Crystal, Symmetry, Case, Method, Remark, Result, expt.
Co2CuAl, P4/mmm, -, PET-OMat-S (machine-learned potential), -, lowest optical phonon at the zone centre (negative if imaginary) 83.37 cm⁻¹, -
CrFeIr2, P2/m, -, PBEsol, -, density of states within about 0.2 eV of the Fermi level 0.975 states/eV per atom; spin polarisation near the Fermi level 13.37 %; largest spin moment on one atom 1.301 μB, -
PdIn2, Fm-3m, -, LDA, -, calculated band gap 0.00 eV, -
K2TeO2F4, I4/m, -, HLE16, -, mean electron effective mass 2.19 m_e, -
ZrTi2PdSi4, Pm, "under biaxial strain of +2.4% in the (010) plane, other dimensions fixed", r2SCAN, -, "density of states within about 0.2 eV of the Fermi level 0.433 states/eV per atom; energy relative to the unstrained cell 15.23 meV/atom; mean in-plane stress, positive in tension 6.360 GPa", -
La2InO2, I4/mmm, constrained to the La2BiO2 lattice, PBEsol, -, density of states within about 0.2 eV of the Fermi level 0.980 states/eV per atom, -
ZrS3, Cmcm, pressure: 4.5 GPa, TPSS, -, calculated smallest direct gap 0.815 eV, "ZrS3 (ZrSe3 type, P21/m) at ambient pressure: smallest direct gap 2.57 eV (single crystal, E perpendicular to b, optical absorption)"
Sc3AsOS2, C2/m, -, MACE-MPA-0 (machine-learned potential), -, shear modulus (Hill average) 36.67 GPa; Young's modulus (Hill average) 91.18 GPa; Poisson's ratio (Hill average) 0.243; longitudinal speed of sound in a polycrystal 5.520 km/s; transverse speed of sound in a polycrystal 3.216 km/s; elastic Debye temperature 395.3 K, -
SnPd2Te3Se3, P3m1, -, r2SCAN-L, doubtful: it includes the strain energy of another functional's geometry, formation energy -0.25 eV/atom, -
TiSnPtSe6, R3, -, rev-vdW-DF2, -, volume 23.6 Å³/atom, -
CoIn2, Fddd, -1.5% uniaxial strain along [001], HSE06, -, volume 17.8 Å³/atom, unstrained CoIn2 (Fddd): volume 18.46 Å³/atom (diffraction)
ScAl3S4F4, P3m1, on the lattice of Al3GaS4F4, HSEsol, -, calculated smallest direct gap 4.790 eV; hole mass (harmonic mean over directions) 2.814 m_e, -
TaPd5Zn4, P4/mmm, -, r2SCAN-L, -, density of states within about 0.2 eV of the Fermi level 0.341 states/eV per atom, -
Sn6S5, C2/m, constrained to the Pb6S5 lattice, HSE06, -, calculated band gap 0.00 eV, -
Ru3Ag2Mn7, P3m1, -, PBEsol, -, volume 12.3 Å³/atom, -
TaWN2, P-6m2, -3.6% biaxial strain in the (0001) plane, PBEsol, -, lowest optical phonon at the zone centre (negative if imaginary) 141.9 cm⁻¹, -